KNa₂MnO₃ (space group Pnma, orthorhombic)
functional: PBE+U
V/N: 15.4 Å3/atom

K₂NaLaF₆ (space group I4/m, tetragonal), (001)-plane biaxial strain: +0.75%
functional: DFT-PBEsol
V/N: 17.9 Å3/atom

Sr₂Mg₂SiGa (space group P2₁/m, monoclinic)
functional: DFT (r2SCAN)
E_form: -0.42 eV/atom

HfPt₂Se₆ (space group C2/m, monoclinic)
functional: PBE0
calculated direct band gap: 2.108 eV

CdLi₄As₂ (space group R3̄m, rhombohedral)
functional: DFT (LDA)
V/N: 16.1 Å3/atom

Mn₄GeTe₅ (space group R3̄m, rhombohedral)
functional: DFT-PBEsol
remark: not the ground state
E_form: 0.05 eV/atom

KGdSeS (space group P2/m, monoclinic)
functional: DFT-PBEsol
remark: without LO-TO splitting
maximum zone-center phonon frequency (no LO-TO splitting): 236 cm⁻¹

TiRu (space group Imma)
functional: optB86b-vdW
density of states within about 0.2 eV of the Fermi energy: 0.791 states/eV per atom
average v_F: 3.925 10⁵ m/s

CrFe₅Pt (space group R3m, rhombohedral)
functional: DFT-PBEsol
V/N: 11.8 Å3/atom

Na₃P (space group Pm3̄m, cubic)
functional: WC
bulk modulus: 14 GPa
experiment: Na3P (hexagonal Na3As-type, P63/mmc): bulk modulus 26.5 GPa (powder, 300 K, XRD pressure-volume data)

OCl₂ (space group I4₁/amd, tetragonal), at a pressure of 1 GPa
functional: GLLB-SC
remark: doubtful
m_h* (harmonic average over directions): 3.073 m_0

Fe₂CdSi (space group P4/mmm, tetragonal)
functional: MACE-MPA-0 (machine-learned potential)
remark: without LO-TO splitting
maximum zone-center phonon frequency (no LO-TO splitting): 325 cm⁻¹

Pb₂ZrO₂Se₂ (space group I4/mmm, tetragonal)
functional: DFT (LDA)
elastic tensor component C13: 40.12 GPa
elastic tensor component C33: 133.2 GPa
elastic tensor component C44: 28.43 GPa
ν_VRH: 0.282
longitudinal sound velocity v_l (polycrystalline): 4.427 km/s
isotropic aggregate V_S: 2.438 km/s

Sn3Ge12Si (space group R3m)
functional: DFT-PBEsol
G_Hill: 37.77 GPa
Hill-averaged Young's modulus: 93.94 GPa
elastic tensor component C11: 114.1 GPa
elastic tensor component C12: 37.73 GPa
elastic tensor component C13: 30.19 GPa
elastic tensor component C33: 125.4 GPa

TiBi (space group P2₁3, cubic), in the unit cell of ZrBi
functional: hybrid DFT (HSE06)
bulk modulus: 50 GPa

BAl₄N₂P₃ (space group I4̄m2, tetragonal)
functional: rev-vdW-DF2
calculated band-gap energy: 0.00 eV

Zn₅NiSe₈ (space group F4̄3m, cubic)
functional: MACE-MPA-0 (machine-learned potential)
bulk modulus: 61 GPa

Ag₅Sn₃ (space group C2/m, monoclinic)
functional: PET-OMAD-S (machine-learned potential)
bulk modulus: 74 GPa

L11 PtCu, (101̄0)-plane biaxial strain: -0.8%
functional: OFR2
density of states within about 0.2 eV of the Fermi energy: 0.435 states/eV per atom
average v_F: 7.242 10⁵ m/s
elastic strain energy: 2.036 meV atom⁻¹
mean in-plane stress σ_∥ (positive = tensile): -3.042 GPa

Cs₂Ca₂AsSb (space group P4mm, tetragonal), in the unit cell of Cs₂Sr₂AsSb
functional: M06-2X
calculated band-gap energy: 3.44 eV

Pb2FeTaO6 (space group P4/mmm)
functional: MS2
remark: not the ground state
density of states within about 0.2 eV of the Fermi energy: 0.127 states/eV per atom
spin polarization ratio near the Fermi energy: -84.89 %
maximum atom-resolved spin moment: 0.846 μ_B
experiment: Pb2FeTaO6 (alloy, R3m): ordered moment 3.08 μB (for Fe, 10 K, neutron powder diffraction)

KAgCl3 (space group R-3c)
functional: PET-OMat-S (machine-learned potential)
lowest zone-center optical phonon frequency (negative if imaginary): -78.76 cm⁻¹

α-CdSO4 (space group Pmn21)
functional: DFT-PBEsol
V/N: 12.3 Å3/atom
experiment: volume 12.12 Å³/atom (diffraction)

Zr3Ge2SiN8 (space group R3m)
functional: DFT (r2SCAN)
density: 5.684 g/cm^3
average distance from each atom to its closest neighbor: 1.931 Å
unit cell dimension a: 6.184 Å
unit-cell parameter c: 14.79 Å
mean Zr-site bond distance (CN = 6): 2.187 Å